Simulation summary

At the GGA-PBEsol level, Th$_{4}$Si$_{3}$Te$_{2}$ (P$\bar{3}$m1, #164) shows a transport spin polarisation P$_{t}$ (negative for minority spin) of 0.0 % and an ω$_{p}$,mid/ω$_{p}$,min of 4.7.
According to HSE06 hybrid DFT, Cd$_{2}$AlSbSe$_{2}$ (Imm2, #44) has a cell volume per atom of 28.9 Å³/atom.
At the r2SCAN meta-GGA level, LiCu$_{4}$Al (F$\bar{4}$3m, #216) shows a ΔE$_{f}$ of -0.08 eV per atom.
At the HSE06 hybrid DFT level, RbHgGeF6 (P-1) shows a cell volume per atom of 20.8 Å³/atom.
According to r2SCAN+rVV10, BaCd$_{2}$Ge$_{2}$ (I4/mmm, #139) has a solar absorptance α$_{s}$ (flat surface) of 48 % and a plasmonic figure of merit −ε′/ε″ at 800 nm of 0.00.
At the r2SCAN meta-GGA level, MgHgCd (Pnma, #62) shows an energy relative to competing phases of 29 meV atom⁻¹ and a total DOS at the Fermi energy of 0.32 per eV per atom.
At the r2SCAN, of the electrons alone, at long wavelengths level, SnGeSe$_{3}$ (Cmc2$_{1}$, #36) shows a refractive index anisotropy (Δn) of 0.377 and a real part of the refractive index of 2.885.
According to HSE06 hybrid DFT, Sr$_{5}$Hg$_{7}$Ti$_{12}$O$_{36}$ (P$\bar{1}$, #2) has a calculated band gap of 3.28 eV.
At the r2SCAN, from the optical spectrum level, BaGa$_{3}$Ge (I4mm, #107) shows a Drude plasma energy ħω_p of 4.66 eV.
At the r2SCAN, averaged at 300 K level, Ba5Au2O8 (I4/mmm) shows an average hole effective mass of 2.06 m_0.
According to r2SCAN, for the best-conducting or the mean polarisation, Cs$_{2}$Au (Cmcm, #63) (remark: above a zero of ε1 at 1.26 eV that is too damped to count) has a ħω_p of the lowest plasmon (most conductive polarisation or polarisation average) of 4.38 eV.
According to r2SCAN+rVV10, Rb$_{2}$H$_{2}$TeSe (C2/m, #12) has a mass per unit volume of 3.88 g/cm³, an energy relative to competing phases of 29 meV atom⁻¹ and a crystal binding energy relative to isolated atoms of 2.66 eV per atom.
At the r2SCAN meta-GGA level, MgScAlO4 (R3m) shows a ΔE$_{f}$ of -3.36 eV per atom.
At the r2SCAN+rVV10 level, AlB$_{5}$P$_{6}$O$_{24}$ (P$\bar{4}$, #81) shows a frequency of the lowest-lying optic mode at the zone centre of 118 1/cm and a wavenumber of the highest vibrational mode at the Brillouin zone center with TO–LO splitting of 1272 1/cm.
At the GGA-PBEsol level, InSb$_{2}$O$_{6}$ (P$\bar{3}$1m, #162) shows a cell volume per atom of 12.9 Å³/atom.
According to DD-r2SCANH with spin-orbit coupling, vacancy-ordered double perovskite Cs$_{2}$ZrCl$_{6}$ has a DD-r²SCANH E$_{g}$(min. direct) − E$_{g}$(fundamental) of 0.00 eV.
At the a learned potential, in random cells that it relaxed and DFT didn't level, NiAlSi (F$\bar{4}$3m, #216) (pair: Al Si) shows an ordering energy from a machine-learned potential of 40 meV atom⁻¹.
At the GGA-PBEsol level, YAuSiH (P3m1) shows a cell volume per atom of 15.0 Å³/atom.
At the r2SCAN meta-GGA level, Cs$_{2}$GeO$_{3}$ (Cmcm, #63) shows an ε$_{inf}$ of 2.94.
According to r2SCAN meta-GGA, MoNi4 (I4/m) has a transport spin polarisation P$_{t}$ (negative for minority spin) of 0.0 %, a lowest plasma frequency ω$_{p}$ along any direction of 2.94 eV, a plasma frequency maximized over polarization directions of 3.77 eV, a product of bulk resistivity and electron mean free path of 11.0 10⁻¹⁶ Ω m², a (ρλ)_min (best transport axis) of 8.9 10⁻¹⁶ Ω m² and a ρλ figure of merit along the least favorable axis of 12.5 10⁻¹⁶ Ω m².
According to r2SCAN meta-GGA, Li2CaMgCl6 (R3) has a cell volume per atom of 21.6 Å³/atom.
At the r2SCAN+rVV10 level, Li$_{2}$Sc$_{2}$Sb$_{2}$O (I4/mmm, #139) shows a ΔE$_{f}$ of -1.52 eV per atom.
At the r2SCAN meta-GGA level, ZnInGa3 (I4mm) shows an energy relative to competing phases of 52 meV atom⁻¹ and a total DOS at the Fermi energy of 0.33 per eV per atom.
According to r2SCAN with independent particles and HSE06's gap, Hg$_{3}$GeF$_{6}$ (C2/m, #12) has a polarization anisotropy of the absorption onset of 0.69 eV.
According to r2SCAN, of the electrons alone, at long wavelengths, Tl$_{3}$NbTe$_{4}$ (I$\bar{4}$3m, #217) has a refractive index anisotropy (Δn) of 0.000 and a real part of the refractive index of 3.127.
At the a learned potential, at 300 K with vibrations, on a structure that the potential relaxed and DFT didn't level, La7Lu (Fm-3m) shows a V(300 K) from an ML potential including phonons of 36.04 Å³/atom.
According to r2SCAN meta-GGA, CsUO$_{3}$Cl (C2/m, #12) has a cell volume per atom of 27.6 Å³/atom. Measurements on CsUO3Cl (P21/m) find a volume of 22.59 Å³/atom (296 K, diffraction).
At the r2SCAN+rVV10 with independent particles and HSE06's gap, where absorption reaches 1 per μm level, rutile TiO$_{2}$ (P4$_{2}$/mnm, #136) (gap: HSE06, wavelength: 589, thickness: 500) shows a photon energy at which the absorption coefficient reaches 1 μm⁻¹ of 3.90 eV.
According to r2SCAN meta-GGA, Zr$_{2}$B$_{2}$C (R$\bar{3}$m, #166) has a ΔE$_{f}$ of -1.00 eV per atom.
According to r2SCAN meta-GGA, LaAcRu$_{4}$ (F$\bar{4}$3m, #216) has a mass per unit volume of 10.83 g/cm³, an energy relative to competing phases of 119 meV atom⁻¹, a crystal binding energy relative to isolated atoms of 5.45 eV per atom and a total DOS at the Fermi energy of 1.35 per eV per atom.
At the HSE06 hybrid DFT level, CsSiBr$_{3}$ (P2$_{1}$/m, #11) shows a calculated band gap of 3.96 eV.
At the r2SCAN+rVV10 level, Bi$_{2}$O$_{3}$ (Iba2, #45) shows a mass per unit volume of 9.10 g/cm³, an energy relative to competing phases of 19 meV atom⁻¹ and a crystal binding energy relative to isolated atoms of 4.05 eV per atom. Measurements on Bi2O3 (monoclinic, P21/c) find a cohesive energy of 3.573 eV per atom (0 K). Measurements on Bi2O3 (α (bismite), P21/c) find a density of 9.371 g/cm³ (298 K, X-ray density).